Lattice constant a, by material and method

α-HgI2 (P42/nmc)
- calculated, PBE+D3(BJ): 4.411 Å
- calculated, r2SCAN+D3(BJ): 4.421 Å
- calculated, rev-vdW-DF2: 4.432 Å
- experiment: 4.37 Å (C13 type)
- experiment: 4.36 Å
- experiment: 4.369 Å (red tetragonal)

UOSe (P4/nmm)
- calculated, GGA-PBEsol: 3.812 Å
- experiment: 3.908 Å (PbFCl type)
- experiment: 3.904 Å
- experiment: 3.9 Å (PbFCl type)
- experiment: 3.904 Å (PbFCl type)

CeCo2Si2 (I4/mmm)
- calculated, GGA-PBEsol: 3.881 Å
- experiment: 3.96 Å (diffraction)

Ce3Pt3Bi4 (I-43d)
- calculated, GGA-PBEsol: 9.908 Å
- experiment: 10.051 Å (cubic Y3Sb4Au3 type, XRD)